First-principles data

PBEsol+U+V (U and V by linear response) run on layered perovskite VSr2O4, element: V finished: band gap by PBEsol+U+V = 1.39 eV; vs experiment: VSr2O4 (I4/mmm): band gap = 0.2 eV (film, optical conductivity)